DFT results

Calculations on Sr$_{2}$TiGeO$_{6}$ (Fm$\bar{3}$m, no. 225) with LDA (remark: doubtful) yield an orientationally averaged effective hole mass (harmonic average) of 1.079 m₀.
Calculations on Pt$_{2}$BeGe (Fm$\bar{3}$m, no. 225) with r²SCAN yield a theoretical band gap of 0.0 eV.
With r2SCAN+rVV10, we obtain for HfSiO$_{4}$ (P6$_{3}$mc, no. 186) an enthalpy of formation of -3.2 eV per atom. Experiment gives HfSiO4 (I41/amd) a formation enthalpy of -2050 kJ/mol, or -3.542 eV/atom (powder, 298 K, drop solution calorimetry).
With r2SCAN+D3(BJ)-ATM, we obtain for SrHgPI (Pmm2, no. 25) a G$_{H}$ of 15.77 GPa, a VRH-averaged elastic modulus E of 39.35 GPa, a Poisson's ratio (Voigt–Reuss–Hill average) of 0.248, a longitudinal wave velocity of the polycrystalline aggregate of 2.932 km s⁻¹ and a polycrystalline transverse sound velocity of 1.698 km s⁻¹.
With r²SCAN, we obtain for K2TaNbO6 (P4/mmm) a theoretical band gap of 2.0 eV. When KTa0.5Nb0.5O3 (alloy) is measured, the band gap is 3.6 eV.
With MS2, we obtain for zinc-blende HfC (F-43m) an atomic volume of 16 Å^3/atom.
With GGA-PBEsol, we obtain for Ga$_{3}$AlB$_{2}$N$_{6}$ (Cm, no. 8) an atomic volume of 9 Å^3/atom.
With GGA-PBE, we obtain for rocksalt YAs (uniaxially strained by -1.5% along [001]) an electronic density of states near the Fermi level (within about 0.2 eV) of 0.111 states/eV per atom, an E$_{strain}$ of 3.206 meV per atom and a uniaxial stress (+ tensile, − compressive) of -2.825 GPa.
Calculations on W$_{3}$MoSe$_{2}$Te$_{6}$ (Pm, no. 6) ((001)-plane biaxial strain: -0.5%) with rVV10 yield a theoretical band gap of 0.0 eV.
Calculations on InAlN$_{2}$ (Cm, no. 8) with GGA-PBE yield an orientationally averaged effective hole mass (harmonic average) of 0.363 m₀.
Calculations on GeSi2N4 (R3m) (at 2.5 GPa) with LDA yield a lattice parameter a of 5.536 angstrom, a lattice parameter c of 13.63 angstrom, a D$_{calc}$ of 5.090 g/cm^3, a nearest-neighbor distance averaged over all atoms of 1.830 angstrom, a d$_{min}$(Ge–first shell) of 1.835 angstrom and a maximum distance from Ge to its first-shell neighbors of 1.954 angstrom.
Calculations on HfTiZr$_{2}$O$_{8}$ (P$\bar{4}$2m, no. 111) with optB88-vdW yield an atomic volume of 11 Å^3/atom.
With GGA-PBEsol, we obtain for SnPbSi$_{2}$O$_{8}$ (Imm2, no. 44) (pressurized to 5 GPa) an atomic volume of 10 Å^3/atom.
Calculations on Ga$_{5}$P$_{4}$As (I$\bar{4}$, no. 82) with GGA-PBEsol (remark: doubtful) yield an average electron effective mass of 0.31 m₀.
With r²SCAN, we obtain for CoAg (R-3m) (no spin) (remark: doubtful: it includes the strain energy of another functional's geometry) a ΔE vs. the FM-initialized calculation of 774.9 meV per Co atom.
Calculations on BeZn$_{3}$S$_{3}$Se (P3m1, no. 156) with HSEsol yield a theoretical smallest direct gap of 3.076 eV.
With GGA-PBE, we obtain for Au4Al5Ga3 (P-43m) an enthalpy of formation of -0.4 eV per atom.
With GGA-PBEsol, we obtain for orthorhombic NiSi (Pnma, no. 62) ((001)-plane biaxial strain: +1%) an atomic volume of 12 Å^3/atom. In experiments on unstrained NiSi (Pnma), the volume is 12.09 Å³/atom (diffraction).
With GGA-PBE, we obtain for 2H-ZnS (starting prototype: wurtzite) (remark: doubtful: it includes the strain energy of another functional's geometry) a total-energy difference E − E_P63mc of 2.24 meV per atom.
Calculations on PbGeSSe (R3m) with GGA-PBEsol yield a theoretical band gap of 0.2 eV.
Calculations on Zn2AsBr (P2) (+0.8% biaxial strain in the (001) plane) with PET-MAD-S 1.6+D3(BJ) (machine-learned potential) yield an atomic volume of 23 Å^3/atom.
With GGA-PBE, we obtain for KRbMn2O3 (R-3m) (at 3 GPa) a lattice parameter a of 5.944 angstrom, a lattice parameter c of 14.53 angstrom, a D$_{calc}$ of 3.165 g/cm^3, a nearest-neighbor distance averaged over all atoms of 2.163 angstrom and a ⟨d⟩ from the Mn site to its 3 NNs of 1.840 angstrom.
With HSE06@PBE, we obtain for PbHfS3 (Pnma) a theoretical band gap of 2.4 eV.
With HSE, we obtain for Ga2SbBi (R3m) a theoretical band gap of 0.0 eV.
Calculations on Sr$_{2}$TiSnO$_{6}$ (I4/m, no. 87) with GGA-PBEsol (remark: doubtful) yield an orientationally averaged effective hole mass (harmonic average) of 1.683 m₀.
Calculations on CaLaNi$_{2}$O$_{5}$ (P4/mmm, no. 123) with PBE+U yield a net magnetization of 0.0 Bohr magnetons per atom.
Calculations on cubic BaTiO$_{3}$ (Pm$\bar{3}$m, no. 221) ((001)-plane biaxial strain: -3%) with MACE-MPA-0 (machine-learned potential) yield an atomic volume of 13 Å^3/atom. As measured, unstrained BaTiO3 (Pm-3m) has a volume of 12.87 Å³/atom (diffraction).
With LDA, we obtain for BiSbS$_{3}$ (Immm, no. 71) (remark: doubtful: it relaxed to a cell whose proportions differ from the given one's by over 8%) an atomic volume of 24 Å^3/atom.
With GGA-PBE, we obtain for Al$_{2}$PAs (P$\bar{4}$m2, no. 115) an elastic modulus C$_{33}$ of 114.1 GPa, an elastic modulus C$_{44}$ of 55.62 GPa, a Poisson's ratio (Voigt–Reuss–Hill average) of 0.257, a Vickers hardness predicted by an empirical model of 6.550 GPa, a longitudinal wave velocity of the polycrystalline aggregate of 6.654 km s⁻¹ and a polycrystalline transverse sound velocity of 3.805 km s⁻¹.
Calculations on In4PAs3 (Cmm2) (+1.2% biaxial strain in the (100) plane) with PET-OMAD-S+D3(BJ) (machine-learned potential) yield a minimum optical phonon frequency ω$_{min}$ at the Γ point (imaginary modes negative) of 48.41 cm-1.
With GGA-PBEsol, we obtain for CoSi (Pmmn) an enthalpy of formation of -0.5 eV per atom. Experimentally, CoSi (P213) has a formation enthalpy of -100.4 kJ/mol, or -0.5203 eV/atom (298 K).
Calculations on Ni4Si3Ge (Pm) (-1.2% biaxial strain in the (010) plane) with GGA-PBE yield an atomic volume of 13 Å^3/atom.